Simulation summary

GFN1-xTB (tight binding) predicts that a two-dimensional crystal of tungsten(IV) sulfide (+1% uniaxial strain along the shortest lattice vector, other dimensions fixed) (remark: without LO-TO splitting) has a highest zone-center phonon of 447 cm-1. In experiments on unstrained SiC (zincblende, F-43m), the electron mass is 0.31 m_e. vdW-DF-cx gives 3C-SiC (F-43m) (-1.5% uniaxial strain along [001], other dimensions held) (remark: doubtful: the result may have an error that comes from the set-up or the analysis) an electron effective mass of 0.30 m_e. DFT-PBEsol gives TiCrNb₂N₄ (P3m1, trigonal) (at 2.5 GPa) a lattice constant a of 2.883 Å, a lattice constant c of 10.82 Å, a density of 7.282 g/cm³, a mean distance to the nearest neighbour of 2.123 Å and a mean distance from the Nb site to its 6 nearest neighbours of 2.211 Å. DFT-PBE predicts that Co2ZrSi2 (I4/mmm) (-1.5% uniaxial strain along [001]) has a calculated band gap of 0.00 eV. PET-OMat-S (machine-learned potential) gives VWO₅ (Pmm2, orthorhombic) (+4.5% equibiaxial strain in (001)) a volume of 14.5 Å³/atom. Experiment gives Si (Fd-3m) a volume of 20.02 Å³/atom (298 K, diffraction). LAK gives hexagonal diamond elemental silicon (P6₃/mmc, hexagonal) a volume of 20.4 Å³/atom. vdW-DF-C09 gives MoSi2-type Hf₂Cu (I4/mmm, tetragonal) (+1.6% equibiaxial strain in (001)) a lowest optical phonon at the zone centre (negative if imaginary) of 127.7 cm⁻¹. DFT (LDA) predicts that HfZrO4 (P-4m2) (+1.6% biaxial strain in the (001) plane) has a calculated band gap of 3.87 eV. DFT-PBE gives a two-dimensional crystal of stannous sulfide an ionization potential of 4.63 eV. DFT-HSE06 gives LaPrCl₆ (P6̄, hexagonal) (ε_biax = +2.4% in the (0001) plane, all other strains zero) a magnetic moment of 0.25 μB/atom. revPBE+D3(BJ) gives ordered Mg₀.₅Zn₀.₅O (P6̄m2, hexagonal) (uniaxial strain ε = -0.8% along [0001]) a volume of 11.3 Å³/atom. WC gives a two-dimensional crystal of In₃Al₂GaSe₆ (in-plane strain: +1.5%, biaxial) an energy relative to the unstrained cell of 3.114 meV/atom and a mean in-plane stress, positive in tension of 1.141 N/m. In experiments on Si3N4 (P63/m) at ambient pressure, the volume is 10.39 Å³/atom (150 K, diffraction). PET-MAD-S 1.6 (machine-learned potential) predicts that willemite-II trisilicon tetranitride (I4̄3d, cubic) (at 10 GPa) has a volume of 9.2 Å³/atom. WC predicts that phenacite-type trigermanium tetranitride (-3.6% equibiaxial strain in (0001)) has a volume of 12.0 Å³/atom. PW91 gives CoPt₂Ni₃Si₆ (P4mm, tetragonal) (-1% equibiaxial strain in (001)) a calculated band gap of 0.00 eV. DFT-r2SCAN predicts that ordered Nb₀.₅Ta₀.₅C (P4/mmm, tetragonal) has a bulk modulus of 326 GPa.